{"compound": "tetragonal calcium thioaluminate (CaAl₂S₄)", "space_group": "No. 97", "method": "HSE06 hybrid DFT", "calculated bandgap [eV]": 4.54, "expt.": "CaAl2S4 (Fddd): band gap 4.83 eV (single crystal, 13 K, optical absorption)"}
{"compound": "tetragonal AgCuAl₂S₄ (silver copper aluminum sulfide)", "space_group": "No. 121", "method": "HSE06 hybrid DFT", "cell volume per atom [Å³ per atom]": 19.9}
{"compound": "tetragonal Rb₂NbO₃F", "space_group": "No. 107", "method": "r2SCAN meta-GGA", "E_f [eV atom⁻¹]": -2.83}
{"compound": "tetragonal Zr-Pd compound Zr₃Pd₅", "space_group": "No. 123", "method": "r2SCAN meta-GGA", "cell volume per atom [Å³ per atom]": 17.6}
{"compound": "Nb2Ti3V4", "space_group": "P-3m1", "method": "rSCAN", "D(E) averaged from about 0.2 eV below to about 0.2 eV above EF [states/eV per atom]": 1.239}
{"compound": "monoclinic Bi₄S₂TeSeCl₄", "space_group": "No. 8", "method": "HSE06+D3", "calculated minimum direct band gap [eV]": 1.942}
{"compound": "orthorhombic C₆H₁₈AlCl₃N₂", "space_group": "No. 62", "system": "under uniaxial strain of +2% in the [100] direction, other dimensions fixed", "method": "optB88-vdW", "remark": "doubtful", "directional harmonic mean hole mass ⟨1/mh*⟩⁻¹ [m₀]": 3.298}
{"compound": "rhombohedral C₄Cl₃CoO₄Ge", "space_group": "No. 146", "system": "at p = 1.5 GPa", "method": "DD-RSH-CAM", "calculated bandgap [eV]": 6.86}
{"compound": "orthorhombic Fe-Ir compound Fe₅Ir", "space_group": "No. 65", "system": "at p = 2.5 GPa", "method": "PBEsol+DMFT", "largest local d moment surviving at long times in the paramagnet [Bohr magnetons]": 2.020, "max. instantaneous d moment [Bohr magnetons]": 2.465}
{"compound": "tetragonal La₄PTe₃", "space_group": "No. 139", "method": "HSE06 hybrid DFT", "remark": "doubtful: it includes the strain energy of another functional's geometry", "E_f [eV atom⁻¹]": -1.81}
{"compound": "trigonal Hf-Ti-Cu compound Hf₂Ti₂Cu₃", "space_group": "No. 156", "method": "PET-MAD-S 1.6 (machine-learned potential)", "shear modulus (VRH average) [GPa]": 50.18, "Hill Young's modulus EH [GPa]": 131.5, "second-order elastic constant C11 [GPa]": 199.5, "second-order elastic constant C12 [GPa]": 79.75, "second-order elastic constant C13 [GPa]": 76.15, "second-order elastic constant C33 [GPa]": 179.7}
{"compound": "rhombohedral MgVBr₆ (magnesium vanadium bromide)", "space_group": "No. 148", "system": "(0001) plane strained biaxially by +3%", "method": "OFR2", "total magnetic moment per atom [μB per atom]": 0.12}